Simulation summary

Task: estimate the GLLB-SC result for Al3As2PO12 (C2, #5).
Answer: conduction-band effective mass 0.75 m_0

Task: estimate the PBEsol result for strontia (Fm-3m, #225) (with the lattice vectors of BaO).
Answer: conduction-band effective mass 0.30 m_0
Experimentally, unstrained SrO (phase not stated) has an electron mass of 0.54 m_e (600 to 700 K, Hall mobility).

Task: estimate the WC result for LuYO3 (lutetium yttrium oxide) (P3m1, #156) (with the lattice vectors of LaYO3).
Answer: conduction-band effective mass 0.36 m_0

Task: estimate the PBEsol result for Si3Ge3N8 (Cc, #9) (+5.4% shear, axes [001] and [010]).
Answer: conduction-band effective mass 0.38 m_0

Q: What does LAK give for HfZr3O8 (hafnium zirconium oxide) (Amm2, #38)?
A: The conduction-band effective mass is 0.91 m_0.

Q: What does mBJ give for Ag3AsS3 (C2/c) (-3% uniaxial strain along [001], other dimensions held)?
A: The conduction-band effective mass is 1.18 m_0.

Q: What does PBE give for indium disilicate (C2/m, #12)?
A: The conduction-band effective mass is 0.36 m_0.

Task: estimate the r2SCAN result for monoclinic sodium hydroxide (P2_1/m, #11) (+2.25% (010) biaxial strain, out-of-plane dimension fixed).
Answer: conduction-band effective mass 0.49 m_0

Task: estimate the SCAN result for MgAl2SnO6 (R32) (at 12 GPa).
Answer: conduction-band effective mass 0.38 m_0

Task: estimate the PBEsol result for CsSrCl3 (Cm) (+1.5% uniaxial strain along [100], other dimensions held).
Answer: conduction-band effective mass 0.42 m_0

Q: What does PBE give for beta-silicon nitride (uniaxial strain ∥ [0001]: -0.5%)?
A: The conduction-band effective mass is 0.50 m_0.
In experiments on Si3N4 (amorphous), the electron mass is 0.5 m_e (film, approximate value).

Task: estimate the PBE result for YIn2Ga9N12 (P1) (-1.5% biaxial strain in the (010) plane).
Answer: conduction-band effective mass 0.14 m_0

Task: estimate the r2SCAN result for a two-dimensional (2D) nanosheet of ScTeCl (uniaxially strained by +2% along a shortest lattice vector).
Answer: conduction-band effective mass 0.87 m_0

Task: estimate the LAK result for AuReO4 (gold rhenium oxide) (I4_1/a, #88) (with the lattice vectors of AgReO4).
Answer: conduction-band effective mass 0.63 m_0

Task: estimate the PBEsol result for germanium(IV) nitride (P31c, #159) (uniaxial strain ∥ [1-100]: -1.5%).
Answer: conduction-band effective mass 0.26 m_0

Task: estimate the LDA result for Li2TiTeO6 (R3, #146) (with the lattice vectors of Li2ZrTeO6).
Answer: conduction-band effective mass 0.95 m_0

Task: estimate the LDA (VWN) result for YInGa2O6 (P-3m1).
Answer: conduction-band effective mass 0.29 m_0

Task: estimate the PBE result for RbLuF4 (rubidium lutetium fluoride) (R-3m, #166).
Answer: conduction-band effective mass 0.50 m_0

Task: estimate the mBJ result for wurtzite CdSe (P63mc).
Answer: conduction-band effective mass 0.17 m_0
In the lab, it shows an electron mass of 0.13 m_e (at Γ).

Q: What does GFN1-xTB (tight binding) give for WMoSe4 (tungsten molybdenum selenide) (P-6m2, #187) (+1.5% (0001) biaxial strain, out-of-plane dimension fixed)?
A: The conduction-band effective mass is 0.96 m_0.

Task: estimate the PBEsol result for zinc sulphide (P6_3mc, #186).
Answer: conduction-band effective mass 0.17 m_0
Measurements on ZnS (F-43m) find an electron mass of 0.2 m_e (infrared cyclotron resonance in pulsed fields).

Task: estimate the LDA result for lithium gallium oxide (P4/mmm, #123) (uniaxial strain ∥ [001]: +1.6%).
Answer: conduction-band effective mass 0.20 m_0

Q: What does LDA give for W2S3Te (Pmc2_1, #26) (remark: doubtful)?
A: The conduction-band effective mass is 0.54 m_0.

Task: estimate the PBE+D3(BJ) result for Mg5S2Se2Te (I-4m2, #119).
Answer: conduction-band effective mass 0.19 m_0